DFT results

cubic CsPbCl3 [Pm-3m] | DFT (PBE) | polycrystalline shear modulus in the Voigt-Reuss-Hill approximation: 9.34 GPa | E_Hill: 24.53 GPa | elastic stiffness coefficient c11: 49.62 GPa | elastic stiffness coefficient c12: 8.10 GPa | elastic stiffness coefficient c44: 5.10 GPa [experimental value: shear modulus 5.67 GPa (cubic perovskite, 323 K, Hill average of single-crystal constants, pulse ultrasonic elastic constants), C44 5.04 GPa (by ultrasound)]
Na2S [P6_3/mmc] | DFT (PBEsol) | cell volume per atom: 20.0 Å³ per atom [experimental value: Na2S (Fm-3m): volume 23.39 Å³/atom (diffraction)]
ZrSn2S3Se3, sheet, on the lattice of TiSn2S3Se3 | DFT (PBE) (remark: doubtful) | ionization potential (IP): 6.00 eV
Pd2Au3In2Si3 [P2/m] | DFT (PBEsol) | cell volume per atom: 17.5 Å³ per atom
PtSe2, free-standing 2D crystal, in-plane εxx = εyy = +1% | GFN1-xTB (tight binding) | strain energy: 1.747 meV atom⁻¹ | mean normal membrane stress (tension positive): 0.686 N/m
InGaSe3 [P6_3/mmc] | DFT (PBE) | lowest optical phonon frequency at Γ (imaginary shown as negative): -117.5 cm^-1
AgO [P4_2/mmc], -0.75% (001) biaxial strain | PET-OMat-S (machine-learned potential) | strain energy: 0.452 meV atom⁻¹ | direction-averaged in-plane stress σip (positive for tension): -0.641 GPa
MgCd2HgS4 [Cm] | MACE-MPA-0+D3(BJ) (machine-learned potential) | bulk modulus B0: 57 GPa
ordered GaSe0.5S0.5 [P-6m2], P-6m2 ordered phase, 0% dissimilar pairs | PET-OMAD-S+D3(BJ) (machine-learned potential) | formation energy: -0.62 eV per atom
InGaAlAs3 [Imm2], in the InGaAlP3 lattice | DFT-LDA | theoretical electronic band gap: 1.24 eV
CuAu-ordered Ga2PAs [P-4m2], +2% biaxial strain in the (100) plane | DFT-LDA | strain energy: 9.047 meV atom⁻¹ | direction-averaged in-plane stress σip (positive for tension): 3.382 GPa
Rb4CuPBr3 [P-6m2] | DFT (PBE) | lattice constant a: 10.15 Å | unit-cell parameter c: 4.269 Å | density: 2.947 g/cc | average distance from each atom to its closest neighbor: 3.141 Å | shortest Cu nearest-neighbour distance: 2.135 Å | d_max from Cu to its first coordination shell: 2.135 Å
MoCo2B4 [Immm] | DFT (PBEsol) | d_max from B to its first coordination shell: 2.045 Å
ordered MoS1.5Se0.5, free-standing 2D crystal, in-plane εxx = εyy = +2.4% | DFT-LDA (remark: doubtful) | ionization potential (IP): 6.02 eV
ordered Ba0.5Sr0.5Pt5 [P6/mmm], +1% (0001) biaxial strain | DFT (PBE) | density of states N(E) averaged over approximately EF ± 0.4 eV: 0.759 states/eV per atom | strain energy: 2.564 meV atom⁻¹ | direction-averaged in-plane stress σip (positive for tension): 2.096 GPa
SnO2 [C2/c] | DFT (PBEsol) | theoretical electronic band gap: 0.68 eV [experimental value: SnO2 (tetragonal, P42/mnm): band gap 3.6 eV]